{"formula": "Hf3ZrB4", "sg": "Cm", "xc": "r2SCAN+SOC", "remark": "doubtful: it includes the strain energy of another functional's geometry", "mixing energy relative to HfB and ZrB in the Cmcm structure [meV per atom]": 3.321}
{"formula": "K2BaPtO4", "sg": "I-4m2", "xc": "HSE03", "remark": "doubtful", "computed E_g (direct) [eV]": 0.362}
{"formula": "Al5C3N", "sg": "P63mc", "case": "-0.5% uniaxial strain along [11-20]", "xc": "HISS", "computed E_gap [eV]": 2.0, "experiment": "unstrained Al5C3N (alloy, P63/mmc): band gap = 2.2 eV"}
{"formula": "Al2BiAsTe4", "sg": "P2/m", "xc": "DFT-PBEsol", "E_f [eV per atom]": -0.1}